* Sc₂GeTe [R3m]: r²SCAN+rVV10 enthalpy of formation -1.12 eV/atom
* ZnInGaO4 [R3m]: HSE06+D3 magnetic moment 0.00 μ_B/atom
* MnVSe₃ [P2₁/m]: r2SCAN enthalpy of formation -0.86 eV/atom
* BaZr₂O₅ [Pnma]: HSE06 minimum direct CB1–CB2 splitting near the CBM (HSE06, up to 5 eV) 0.00 eV
* YInN2 [Pna21]: HSE06 magnetic moment 0.00 μ_B/atom
* BaCu₁₀P₄ [C2/m], interstitial B (Bᵢ): r2SCAN B–host binding energy for a single guest atom -1.42 eV, excess volume of the cell with one added B atom over the pristine cell 17.9 Å^3, change in the cell's net magnetic moment due to a single boron interstitial 0.00 μ_B
* ZrSiSe [P4/nmm], (001) surface: r2SCAN work function Φ 4.85 eV
* Y₄Mo₄O₁₁ [Pbam]: r2SCAN crystal density 6.36 g/cm³, energy above the lowest-energy combination of other phases -43 meV per atom, crystal binding energy relative to isolated atoms 6.65 eV/atom
* Li₂CN₂ [I4/mmm]: r2SCAN V/N 11.6 Å³/atom; vs experiment: volume = 11.78 Å³/atom (diffraction)
* Nb₆AuIn [P4/mmm]: r2SCAN V/N 18.3 Å³/atom
* AcMg₄Pd₂ [P4₂/mnm]: r2SCAN enthalpy of formation -0.54 eV/atom
* Y₇SbS₅ [Cmcm]: PBEsol enthalpy of formation -1.86 eV/atom